First-principles data

Within r²SCAN, Rb₂GeH₂ (No. 2) is found to have a crystal density of 2.23 g/cm3, an energy above the lowest-energy combination of other phases of 109 meV atom⁻¹, an atomisation energy per atom of 2.14 eV atom⁻¹ and a density of states at the Fermi energy of 0.24 per eV per atom.

Pa₂HfSnN₄ (No. 123) was studied in r²SCAN, where its theoretical band gap equals 0.00 eV.

Sc₂TiB₄O(0001) surface (No. 166) was studied in r²SCAN, where its work function equals 4.28 eV.

AgTe3 (Im-3m) was studied in G0W0@r2SCAN, where its inelastic mean free path (IMFP) of 5 eV electrons from G₀W₀ equals 3.9 nm, its G0W0 hole lifetime at 2 eV equals 4.3 fs and its hole IMFP at 2 eV (G0W0) equals 4.1 nm.

KGa₅Te₈(010) surface (No. 3) was studied in r²SCAN, where its E_surf equals 0.20 J/m2.

Within G0W0@r2SCAN (with r2SCAN's spin-orbit coupling added), olivine-type Mg₂GeS₄ is found to have a theoretical min. direct gap (G0W0, incl. SOC) of 4.34 eV and a smallest vertical gap minus band gap by single-shot GW including spin-orbit effects of 0.13 eV.

The (011) surface of Hg2Ga4GeSiP8 (Pm) was studied in r²SCAN, where its E_surf equals 0.59 J/m2.

Within r²SCAN, DyNi2B2C (I4/mmm) is found to have a shear modulus of 82 GPa and a Young's modulus of elasticity of 216 GPa.

Ba₅Hg₂C (No. 139) was studied in r²SCAN (remark: the magnetic order is undecided), where its largest local moment equals 0.90 μB, its net magnetization equals 0.00 T, its magnitude of the spin polarisation of the Fermi-level density of states equals 0.00 % and its magnetic energy difference ΔE = E_other − E_FM (lowest-energy other order) equals -3 meV per magnetic atom.

Measurements on MgGeN2 (Pna21) find a band gap of 4.28 eV (film, optical transmittance). Within DD-r2SCANH with spin-orbit coupling, orthorhombic MgGeN2 (Pna21) is found to have a theoretical band gap of 4.91 eV.

FeAlN₂(210) surface (No. 33) was studied in r²SCAN, where its E_surf equals 2.06 J/m2.

PtSnO₄ (No. 65) (temperature: 300) was studied in Boltzmann equation in the hybrid HSE06, where its κ_l,avg (HSE06, T = 300 K) equals 55.7 W m⁻¹ K⁻¹, its lowest principal lattice thermal conductivity (LTC) at 300 K from an HSE06 phonon BTE calculation equals 34.94 W m⁻¹ K⁻¹, its HSE06 Boltzmann-transport lattice thermal conductivity anisotropy (highest/lowest direction) at 300 K equals 2.62, its mean frequency-normalised phonon linewidth at 300 K from HSE06 Boltzmann transport equals 0.52 % and its off-diagonal share of the lattice thermal conductivity at 300 K in an HSE06 BTE calculation equals 0.29 %.